compound & symmetry & case & method & remark & work function [eV] & observed \\
\hline
(100)-oriented PbMg surface & C2/m & 11.0 Å film & vdW-DF2 & - & 3.67 & - \\
(111)-oriented PdSb2 surface & Pa-3 & 7.5 Å film & DFT-PBE & - & 4.23 & - \\
In2GaSe4 & - & sheet & PW91 & doubtful & 4.01 & - \\
(100)-oriented AlCuRu2 surface & Pmn21 & 8.6 Å film & DFT-PBE & - & 4.91 & - \\
(010)-oriented MoGe2 surface & Pnma & 7.0 Å film & DFT-PBEsol & - & 4.59 & - \\
Ga5W2 & - & slab cut parallel to the (100) plane, about 14 Å thick, with Al for the outermost Ga & r2SCAN+rVV10 & - & 4.61 & - \\
CoNiSbI & P3m1 & (11-20) surface, 5.9 Å film & DFT-PBEsol & - & 4.44 & - \\
(100)-oriented PdRb2Te2 surface & Immm & 4.0 Å film & DFT (LDA) & - & 3.72 & - \\
WP & - & slab cut parallel to the (100) plane, about 11 Å thick, with C for the outermost P & revPBE & - & 4.92 & - \\
(311)-oriented fcc Rh surface & - & 6.8 Å film & DFT-PBEsol & - & 4.86 & Rh (fcc, Fm-3m): work function = 4.75 eV (polycrystal) \\
(010)-oriented MoWTa surface & Fmm2 & 11.3 Å film & DFT-PBE & - & 4.71 & - \\
(100)-oriented CaSb2 surface & Cmcm & 11.4 Å film & DFT (r2SCAN) & - & 3.77 & - \\
(100)-oriented orthorhombic IrSi surface & - & 8.4 Å film & DFT (r2SCAN) & - & 5.07 & IrSi (Pnma): work function = 5.08 eV (photoemission in UHV) \\
ReMoS4 & C2/m & atomically thin sheet, 2 layers & r2SCAN+rVV10 & - & 4.54 & - \\
(0001)-oriented Ag3As surface & P63/mmc & 9.6 Å film & RPBE & - & 4.34 & - \\
(110)-oriented B2 RuTi surface & Pm-3m & 10.9 Å film & DFT-PBE & - & 4.47 & - \\
(110)-oriented B2 FeCo surface & - & 9.9 Å film & DFT (LDA) & - & 4.90 & - \\
(100)-oriented ScLaSi surface & I4/mmm & 6.5 Å film & DFT-PBE & - & 3.19 & - \\
(10-11)-oriented Sn4P3 surface & R-3m & 10.4 Å film & DFT-PBE & - & 4.51 & - \\
Co & - & slab cut parallel to the (110) plane, about 9 Å thick, with Fe for the outermost Co & DFT-PBEsol & - & 4.10 & - \\
(010)-oriented TiHfCSi surface & Pmc21 & 4.8 Å film & DFT-PBE & - & 4.18 & - \\
ZrTiSi4 & P21/m & (010) surface, 3.6 Å film & DFT-PBE & - & 4.27 & - \\
(0001)-oriented hexagonal close-packed Pb surface & - & 8.8 Å film & DFT-PBE & - & 4.04 & Pb (fcc, Fm-3m): work function = 4.25 eV (photoelectric emission) \\
(100)-oriented Cu3Ti-type SnCu3 surface & - & 6.4 Å film & DFT-PBE & - & 4.41 & - \\
(11-20)-oriented Si2CGe surface & P3m1 & 3.4 Å film & DFT-PBEsol & - & 4.55 & - \\
MnSb & P63/mmc & (11-20) surface, 4.0 Å film & DFT-PBEsol & - & 4.48 & - \\
Ni2P2S3Te3 & Cm & atomically thin sheet, 2 layers & DFT (LDA) & doubtful & 4.91 & - \\
CrGeTe2 & Pnnm & (001) surface, 6.1 Å film & DFT-PBEsol & - & 4.51 & - \\
Sb2SeTe2 & - & P_Se in a sheet, 1 in 7 & MS2 & doubtful & 5.04 & - \\
(010)-oriented CSi7 surface & Cm & 9.1 Å film & DFT-PBEsol & - & 4.88 & - \\
LaIrSi3 & I4mm & (100) surface, 8.6 Å film & DFT-PBE & - & 4.03 & - \\
(100)-oriented Al2Ba3Si2 surface & Immm & 10.6 Å film & r2SCAN+rVV10 & - & 3.06 & - \\